Computed values

orthorhombic SnP in Pmma by PBEsol → density ρ 4.76 g/cm^3, total density of states (TDOS) at E_F 0.33 per eV per atom [measured: SnP (hexagonal): density 4.98 g/cm³ (298 K)]
monoclinic NiRuP4 in P21 by r2SCAN → density ρ 5.45 g/cm^3, energy relative to competing phases 77 meV/atom, cohesive energy (E_coh) 4.57 eV atom⁻¹
trigonal Sr2SF2 in P-3m1 by optB86b-vdW → density ρ 3.97 g/cm^3
orthorhombic Rh2Se3 in Pbcn by r2SCAN → density ρ 8.02 g/cm^3, energy relative to competing phases -11 meV/atom, cohesive energy (E_coh) 4.20 eV atom⁻¹, total density of states (TDOS) at E_F 0.07 per eV per atom
cubic TbHg in Pm-3m by r2SCAN → density ρ 11.72 g/cm^3, energy relative to competing phases -48 meV/atom, total density of states (TDOS) at E_F 0.79 per eV per atom
orthorhombic La2AcNpO8 in Cmcm by r2SCAN → density ρ 7.84 g/cm^3, energy relative to competing phases 6 meV/atom, cohesive energy (E_coh) 6.64 eV atom⁻¹
Gd2S3-type Y2O3 in Pnma by r2SCAN → density ρ 5.86 g/cm^3, energy relative to competing phases 101 meV/atom, cohesive energy (E_coh) 7.12 eV atom⁻¹ [measured: Y2O3 (Ia-3): density 5.01 g/cm³ (298 K), cohesive energy 7.21 eV per atom (with the zero-point motion left in, extrapolated to 0 K, from enthalpies of formation and atomisation)]
La4InAl3 in Amm2 by PBE → density ρ 5.66 g/cm^3, energy relative to competing phases 23 meV/atom, cohesive energy (E_coh) 4.11 eV atom⁻¹, total density of states (TDOS) at E_F 0.45 per eV per atom
cubic Cs2RbFeF6 in Fm-3m by r²SCAN+U → density ρ 4.40 g/cm^3, energy relative to competing phases -27 meV/atom
tetragonal YScS in P4/nmm by r2SCAN → density ρ 3.99 g/cm^3, energy relative to competing phases 8 meV/atom, cohesive energy (E_coh) 5.20 eV atom⁻¹, total density of states (TDOS) at E_F 0.88 per eV per atom
tetragonal AuAlSe2 in P-4m2 by r²SCAN+rVV10 → density ρ 6.62 g/cm^3, cohesive energy (E_coh) 3.74 eV atom⁻¹
Li2AuGa in F-43m by r2SCAN → density ρ 7.93 g/cm^3, energy relative to competing phases -27 meV/atom, cohesive energy (E_coh) 2.88 eV atom⁻¹, total density of states (TDOS) at E_F 0.28 per eV per atom
monoclinic CaSnP2S6 in P21 by r²SCAN+rVV10 → density ρ 3.09 g/cm^3, energy relative to competing phases 6 meV/atom, cohesive energy (E_coh) 3.96 eV atom⁻¹
tetragonal Hg2SiTe4 in I-4 by r²SCAN+rVV10 → density ρ 6.95 g/cm^3, energy relative to competing phases -20 meV/atom, cohesive energy (E_coh) 2.48 eV atom⁻¹
cubic MgRh2Al in Fm-3m by PBEsol → density ρ 7.80 g/cm^3, total density of states (TDOS) at E_F 0.28 per eV per atom
triclinic SnI3Cl3 in P-1 by r²SCAN+rVV10 → density ρ 3.89 g/cm^3, energy relative to competing phases 22 meV/atom, cohesive energy (E_coh) 2.36 eV atom⁻¹